First-principles data

crystal & space group & system & functional & V/N [Å³ per atom] & observed \\
\hline
2H-CuAlO₂ & P6₃/mmc & -1.2% biaxial strain in the (0001) plane & PET-MAD-S 1.6 (machine-learned potential) & 10 & unstrained CuAlO2 (P63/mmc): volume = 9.99 Å³/atom (diffraction) \\
tetragonal PbGe₄ & I4̄m2 & - & PW91 & 28 & - \\
tetragonal TiNbC₂ & P4/mmm & - & DFT (LDA) & 10 & - \\
rhombohedral ordered Na₀.₅Li₀.₅NbO₃ & R3 & +1% uniaxial strain along [0001] & DFT-PBEsol & 11 & - \\